Q: What does PET-OMat-S (machine-learned potential) give for intermetallic TaZn₂ (space group Cmmm, orthorhombic) ([001] axis strained uniaxially by +0.8%)?
A: The energy relative to the unstrained structure is 0.466 meV atom⁻¹ and the uniaxial tensile stress (negative in compression) is 1.298 GPa.

Task: estimate the r2SCAN result for yttrium gadolinium copper oxide (YGdCuO₄) (space group Cmcm, orthorhombic) (remark: doubtful: it includes the strain energy of another functional's geometry).
Answer: formation energy per atom -2.91 eV atom⁻¹

Task: estimate the GLLB-SC result for wurtzite zinc sulfide ([11̄00] axis strained uniaxially by +3%).
Answer: average electron effective mass 0.19 m0
When unstrained ZnS (P63mc) is measured, the electron mass is 0.28 m_e (experimental value quoted from Madelung's 1992 compilation).

Q: What does HSE06@PBE give for a freestanding sheet of In₆TeS₅ (uniaxial Δa/a0 = -0.75%, with a the shortest lattice vector) (remark: doubtful)?
A: The ionization potential (IP) is 6.81 eV.

Task: estimate the PBE result for gallium(II) sulfide (space group Fm3̄m, cubic).
Answer: D(E) averaged from about 0.2 eV below to about 0.2 eV above EF 0.440 states/eV per atom

Task: estimate the PBE result for LiPt2Sn (space group P63/mmc) (+1.5% biaxial strain in the (0001) plane, other dimensions held) (remark: doubtful).
Answer: D(E) averaged from about 0.2 eV below to about 0.2 eV above EF 0.407 states/eV per atom

Q: What does LDA give for TaWCN (space group Pmn2₁, orthorhombic)?
A: The D_calc is 15.73 g/cc, the average nearest-neighbor distance is 2.171 angstrom, the unit cell dimension a is 2.896 angstrom, the lattice constant b is 5.664 angstrom, the c-axis length is 5.032 angstrom and the average Ta-site bond length (6 nearest neighbors) is 2.197 angstrom.

Task: estimate the r2SCAN result for Ti2SiGe (space group C2/m).
Answer: D(E) averaged from about 0.2 eV below to about 0.2 eV above EF 0.496 states/eV per atom

Q: What does RPBE give for Sc₂PBr (space group P4/mmm, tetragonal)?
A: The D(E) averaged from about 0.2 eV below to about 0.2 eV above EF is 1.231 states/eV per atom and the average electron speed at the Fermi level is 2.570 10⁵ m/s.

Q: What does r2SCAN give for hafnium zirconium oxide (HfZr₂O₆) (space group P3̄m1, trigonal)?
A: The calculated band gap Eg is 3.93 eV.

Task: estimate the PBEsol result for Pb2ZrTiO6 (space group P4mm) (-1% biaxial strain in the (100) plane).
Answer: min. optical phonon freq. at Γ (imag. as negative) 37.01 1/cm, relative permittivity εr (electronic contribution, averaged over directions) 6.622 and long-wavelength index of refraction (isotropic average) 2.573
Measurements on PbZr0.5Ti0.5O3 (alloy, P4mm) find a refractive index of 2.54 (film, ellipsometry at 633 nm). Measurements on PbZr0.5Ti0.5O3 (perovskite, P4mm) find an electronic permittivity of 5.64 (film, spectroscopic ellipsometry).

Task: estimate the r2SCAN result for intermetallic PtGa (space group P2₁3, cubic) (in the PtAl lattice).
Answer: D(E) averaged from about 0.2 eV below to about 0.2 eV above EF 0.205 states/eV per atom